Computed values

When LiBaF3 (Pm-3m) is calculated with r²SCAN+D4, the formation energy per atom is -3.83 eV/atom. In experiments on ZrSiO4 (I41/amd), the static permittivity is 12 (tetragonal). We ran PBE+D3 on ZrSiO4 (I41/amd) and found that its static k value is 13.1. When orthorhombic KIn(TeO₃)₂ (Pnma) is calculated with DFT (PBEsol), the calculated direct gap E_g^dir is 2.80 eV. When Mn3O4 (I41/amd) is measured, the bulk modulus is 137 GPa (hausmannite, powder, isothermal, pressure derivative assumed 4, static compression). We ran PET-OMat, Reuss's bound at 300 K, on a structure that the potential relaxed and DFT didn't on tetragonal Mn₃O₄ (I4₁/amd) and found that its bulk modulus is 116 GPa. When PbF2 (Fm-3m) is measured, the band gap is 5.0 eV (cubic). When PbF2 (Fm-3m) is calculated with optB88-vdW, the calculated band gap is 4.46 eV. Measurements on AuCl3 (P21/c) find a formation enthalpy of -117.6 kJ/mol (298.15 K). We ran optB86b-vdW on AuCl3 (P21/c) and found that its formation energy per atom is -0.43 eV/atom. When RuS2 (Pa-3) is measured, the volume is 14.72 Å³/atom (diffraction). When pyrite-type RuS₂ (Pa3̄) is calculated with DFT (PBE), the atomic volume is 15.0 Å^3/atom. As measured, P4S3 (Pnma) has a volume of 24.29 Å³/atom (diffraction). We ran PET-MAD (a learned potential that was trained on r²SCAN), at its own relaxed structure and not DFT's on alpha-P₄S₃ and found that its atomic volume is 27.3 Å^3/atom. In the lab, Ba2CuTeO6 (I4/m) shows a volume of 13.50 Å³/atom (diffraction). We ran B3LYP on Ba2CuTeO6 (C2/m) (remark: it relaxed far from the starting structure) and found that its atomic volume is 15.2 Å^3/atom. As measured, LuC2 (I4/mmm) has a formation enthalpy of -117 kJ/mol (298 K). We ran DFT (PBE) on CaC2-type LuC₂ (I4/mmm) and found that its formation energy per atom is -0.14 eV/atom. Experiment gives Ni2ZrSn (Fm-3m) a Debye temperature of 318 K (calorimetric, low-temperature specific heat). We ran r2SCAN meta-GGA on cubic Ni₂ZrSn (Fm3̄m) and found that its longitudinal acoustic velocity (v_L) is 5.15 km/s, its speed of sound (shear) is 2.47 km/s and its θ_Debye is 329 K. In the lab, Tl3AsS4 (Pnma) shows a = 8.894, b = 10.855, c = 9.079 Å (diffraction, on the paper's own axes). When orthorhombic Tl₃AsS₄ (Pnma) is calculated with SCAN, the lattice parameter a is 9.008 Å, the lattice parameter b is 10.914 Å and the length of lattice vector c is 9.169 Å. We ran HSE06 hybrid DFT on SrZrO3 (Pnma) and found that its calculated band gap is 5.33 eV. We ran HSE06+D3 on TlInP2Se6 (P-1) (remark: D3 may have made this false) and found that its lattice parameter a is 6.393 Å, its lattice parameter b is 7.401 Å, its length of lattice vector c is 12.151 Å, its lattice angle α is 100.48 degrees, its angle β between lattice vectors a and c is 93.29 degrees and its lattice angle γ is 114.16 degrees. In experiments on Na2O2 (P-62m), a = 6.22, c = 4.47 Å (hexagonal). We ran r2SCAN meta-GGA on hexagonal Na₂O₂ (P6̄2m) and found that its lattice parameter a is 6.141 Å and its length of lattice vector c is 4.424 Å. In the lab, Mn15Si26 (I-42d) shows a = 5.531 Å (298 K). When higher manganese silicide Mn₁₅Si₂₆ is calculated with rVV10, the lattice parameter a is 5.512 Å and the length of lattice vector c is 65.314 Å.